First-principles data

MoNbS4 (space group P-6m2), +2.4% biaxial strain in the (0001) plane by rev-vdW-DF2 (remark: without LO-TO splitting) → highest Γ-point phonon frequency 418 cm-1
trigonal In6SbAs5 (space group P3m1, #156) by GFN1-xTB (tight binding) (remark: without LO-TO splitting) → highest Γ-point phonon frequency 238 cm-1
hcp Au (space group P63/mmc) by r2SCAN meta-GGA (remark: without LO-TO splitting) → highest Γ-point phonon frequency 137 cm-1
tetragonal Tc2Al (space group I4/mmm, #139) by PET-OMAD-S (machine-learned potential) (remark: without LO-TO splitting) → highest Γ-point phonon frequency 353 cm-1
InGa3Te4 (space group P3m1) by PET-MAD-S 1.6+D3(BJ) (machine-learned potential) (remark: without LO-TO splitting) → highest Γ-point phonon frequency 291 cm-1
orthorhombic CdAgCu (space group Imma, #74) by PET-MAD-S 1.6 (machine-learned potential) (remark: without LO-TO splitting) → highest Γ-point phonon frequency 272 cm-1
Ga2Al2NP3 (space group Pm) by DFT (PBE) (remark: without LO-TO splitting) → highest Γ-point phonon frequency 557 cm-1
trigonal LiSbSeTe (space group P3m1, #156) by SevenNet-l3i5 (machine-learned potential) (remark: without LO-TO splitting) → highest Γ-point phonon frequency 224 cm-1
PbSn (space group R-3m), -3% biaxial strain in the (10-10) plane by DFT-LDA (remark: without LO-TO splitting) → highest Γ-point phonon frequency 103 cm-1
monoclinic ordered Hf0.25Zr0.25Ti0.5Se2 (space group Pm, #6) by MACE-MPA-0+D3(BJ) (machine-learned potential) (remark: without LO-TO splitting) → highest Γ-point phonon frequency 235 cm-1
HfNiSi (space group F-43m) by PET-OMat-S (machine-learned potential) (remark: without LO-TO splitting) → highest Γ-point phonon frequency 306 cm-1
C15 ScAl2 (space group Fd-3m, #227) by PET-MAD-S 1.6 (machine-learned potential) (remark: without LO-TO splitting) → highest Γ-point phonon frequency 466 cm-1
MoSeTe (space group P-3m1), +3% biaxial strain in the (0001) plane by PET-OMAD-S+D3(BJ) (machine-learned potential) (remark: without LO-TO splitting) → highest Γ-point phonon frequency 320 cm-1
orthorhombic In3BP2As2 (space group Pmm2, #25) by PET-OMAD-S (machine-learned potential) (remark: without LO-TO splitting) → highest Γ-point phonon frequency 575 cm-1
halite (NaCl) by DFT-LDA (remark: without LO-TO splitting) → highest Γ-point phonon frequency 189 cm-1; vs experiment: NaCl (Fm-3m): highest zone-centre phonon 164 cm⁻¹ (film, far-infrared transmission)
rhombohedral ordered Hg0.5Cd0.5O (space group R3m, #160), on the lattice of HgZnO2 by SevenNet-l3i5 (machine-learned potential) (remark: without LO-TO splitting) → highest Γ-point phonon frequency 574 cm-1
tetragonal Li2Au (space group I4/mcm, #140) by PET-MAD-S 1.6 (machine-learned potential) (remark: without LO-TO splitting) → highest Γ-point phonon frequency 358 cm-1
cubic BaSnO3, +1% uniaxial strain along [111] by DFT (PBEsol) (remark: without LO-TO splitting) → highest Γ-point phonon frequency 607 cm-1; vs experiment: BaSnO3 (cubic perovskite, Pm-3m): highest zone-centre phonon 723 cm⁻¹ (single crystal, LO3 mode, flux-grown, far-IR spectroscopy)
hexagonal ordered Zr0.5Ti0.5N (space group P-6m2, #187), +1.5% biaxial strain in the (0001) plane, other dimensions held by DFT (PBEsol) (remark: without LO-TO splitting) → highest Γ-point phonon frequency 662 cm-1
Ga2LuAlO6 (space group R3) by MACE-MPA-0 (machine-learned potential) (remark: without LO-TO splitting) → highest Γ-point phonon frequency 661 cm-1
orthorhombic ZrSiO4 (space group Cmmm, #65) by DFT (PBEsol) (remark: without LO-TO splitting) → highest Γ-point phonon frequency 835 cm-1; vs experiment: ZrSiO4 (zircon, tetragonal, I41/amd): highest zone-centre phonon 1008 cm⁻¹ (Raman spectroscopy)
tetragonal ordered Mg0.5Zn0.5O (space group P4/mmm, #123), -3% biaxial strain in the (001) plane by vdW-DF-cx (remark: without LO-TO splitting) → highest Γ-point phonon frequency 474 cm-1
tetragonal ordered Zr0.5Hf0.5O2 (space group P-4m2, #115) by rev-vdW-DF2 (remark: without LO-TO splitting) → highest Γ-point phonon frequency 665 cm-1
B1 LiCl, +1% uniaxial strain along [111] by BLYP (remark: without LO-TO splitting) → highest Γ-point phonon frequency 113 cm-1; vs experiment: LiCl (Fm-3m): highest zone-centre phonon 201 cm⁻¹ (film, far-infrared transmission)